Simulation summary

crystal; symmetry; system; method; remark; electron band mass [m0]; expt.
In3Al2P3As2; Cm; -; PBE; -; 0.07; -
BiSb5Te9; Cm; sheet, 1 layer; LDA; -; 0.09; -
WMo3SeS5Te2; Pm; -; optB88-vdW; doubtful: the gap is so narrow that the bands may be inverted; 0.69; -
InGa₅Te₅Se; Cm; -; PBE+D3(BJ); -; 0.16; -
gamma-indium monoselenide; R3m; -; PBE+D3(BJ); doubtful: the gap is so narrow that the bands may be inverted; 0.06; electron mass 0.138 m_e (gamma polytype, rhombohedral, in the basal plane, cyclotron mass measurement)
indium oxychloride (InOCl); Pmmn; nanosheet, 1 layer; PBE+D3; -; 0.39; -
TiBr₃Cl; C2; -; LDA; doubtful; 2.68; -
In₂Ga₂SSe₃; Cm; nanosheet, 2 layers; PBE+D3; -; 0.15; -
CdZnAlGa₃O₈; Cm; -; PBE; -; 0.22; -
Sc2AlIn3N6; C2/m; -; PBE; doubtful; 0.23; -
InGaSeTe; R3m; nanosheet, 1 layer; PBE+D3; -; 0.15; -
YBiGa₂O₆; R3; -; PBEsol; -; 0.69; -
In₃GaAl₂P₂As₄; Pm; -; PBEsol; -; 0.05; -
Rb₂Pt₃S₄; Fmmm; -; PBEsol; doubtful; 0.86; -
Sc2InAl3Mg3O12; Cm; -; r2SCAN; -; 0.43; -
AlScO₃; C2/m; -; PBE; -; 1.39; -
InGa₂Al₂N₅; Cm; -; r2SCAN+rVV10; -; 0.21; -
HfSnW₂O₁₀; Pm; -; rSCAN; doubtful; 1.02; -
AsSbS₃; C2/m; -; rVV10; -; 0.27; -
In₂Al₂S₃Se; Pm; -; PBEsol; doubtful; 0.39; -
Cs₂Y₂Hg₂Se₃S₃; Cm; -; vdW-DF-cx; -; 0.27; -
Li₃VS₄; P-43m; -; LAK; -; 2.27; -
Al4AsP3; Cm; -; PBEsol; doubtful; 0.32; -
NaLi₃Ta₂Nb₂O₁₂; Cm; -; PBE; doubtful; 3.25; -